magnesia, +2.4% biaxial strain in the (111) plane, other dimensions held
functional: HSE06@PBE
theoretical bandgap: 5.66 eV
experiment: unstrained MgO (Fm-3m): band gap 7.83 eV

gallium monosulfide, freestanding sheet, +2.4% biaxial strain in its plane
functional: DFT-LDA
E_strain: 10.54 meV/atom
mean normal membrane stress (tension positive): 2.440 N/m

Cd2Zn3S3Se2 (R3m), +1.5% uniaxial strain along [0001]
functional: r2SCAN meta-GGA
mean transverse normal strain: -0.430 %

ferrous bromide, freestanding sheet, +3% biaxial strain in its plane
functional: MACE-MPA-0 (machine-learned potential)
E_strain: 9.166 meV/atom
mean normal membrane stress (tension positive): 1.115 N/m

Ca2TiVO6 (P4/mmm)
functional: WC
remark: doubtful
N(E_F): 0.266 states/eV per atom
maximum local spin moment: 0.471 Bohr magnetons

ScCu2 (I4/mmm)
functional: PET-MAD-S 1.6 (machine-learned potential)
average volume per atom: 14.9 Å³ per atom

Fe3Ni3Se8 (C2/m)
functional: r2SCAN meta-GGA
net magnetic moment μ: 0.27 μB per atom

LiNbO3-type manganese(II) titanate
functional: GGA-PBE
remark: not the ground state
maximum local spin moment: 4.422 Bohr magnetons
experiment: ordered moment 3.9 μB (for Mn, at 2 K, by neutron diffraction)

Mg2C (Fm-3m)
functional: MACE-MPA-0 (machine-learned potential)
remark: without LO-TO splitting
highest phonon wavenumber at q = 0 (without LO–TO splitting): 304 cm^-1

gold dioxide (Fmmm), +3% biaxial strain in the (001) plane
functional: optB88-vdW
near-Fermi-level density of states (DOS, window half-width ≈ 0.2 eV): 0.866 states/eV per atom
mean Fermi velocity ⟨v_F⟩: 2.390 10⁵ m/s

Ga2B2N3As (Pmm2)
functional: PBE0
theoretical minimum direct band gap: 2.497 eV

WMoGeSi3 (Cm)
functional: revPBE
near-Fermi-level density of states (DOS, window half-width ≈ 0.2 eV): 0.099 states/eV per atom

FeIr6Au (P4/mmm)
functional: SCAN
theoretical bandgap: 0.00 eV

Ca3Y3Sn2 (Pmmm)
functional: rSCAN
remark: doubtful: it includes the strain energy of another functional's geometry
formation energy per atom: -0.41 eV per atom

NbGeC2 (P3m1), on the lattice of NbSiC2
functional: GGA-PBEsol
mean NN distance: 1.974 Å
average Ge-site bond length (4 nearest neighbors): 1.954 Å

GaAlP2 (R3m), +3% uniaxial strain along [1-100]
functional: PBE+SOC
remark: doubtful
electron band mass: 0.14 m_e